First-principles data

r2SCAN+rVV10 run on MoSSe, atomically thin sheet finished: work function = 4.9 eV
PBEsol run on TiTaCo6 [P4/mmm], +1.12% shear, axes [110] and [001] finished: theoretical band gap = 0.0 eV
GLLB-SC run on thortveitite (Sc2Si2O7) [C2/m] finished: mean electron mass = 2.15 electron masses
r2SCAN run on InGaSTe [Pm] (remark: doubtful: it includes the strain energy of another functional's geometry) finished: energy of formation = -0.5 eV per atom
rSCAN run on InAlO3 [P6_3/mmc] finished: hole mass (harmonic mean over directions) = 1.490 m_e
SCAN run on HfTiO4 [P-4m2] finished: volume = 10 Å³ per atom
HSE06 run on Cr2Se3 [R-3] finished: net moment = 0.0 μB per atom
rev-vdW-DF2 run on PbSi3C3Sn [P3m1], biaxially strained by -0.8% in the (0001) plane finished: energy relative to the unstrained cell = 2.495 meV/atom, mean in-plane stress, positive in tension = -3.227 GPa
r2SCAN run on ZrO2 [Pca21] (remark: without LO-TO splitting) finished: top optical phonon = 724 cm⁻¹ [experiment: ZrO2 (monoclinic, P21/c): highest zone-centre phonon 753 cm⁻¹ (powder, Raman spectroscopy)]
PBE run on TiS [P-6m2], +2% strain along [0001], no Poisson relaxation finished: theoretical band gap = 0.0 eV
PBE0 run on fluorite SiO2 finished: theoretical smallest direct gap = 4.331 eV [experiment: SiO2 (P42/mnm): optical gap 8.75 eV (single crystal, 290 K, optical absorption threshold)]
PBE run on SnSi2O6 [C222] finished: mean electron mass = 0.65 electron masses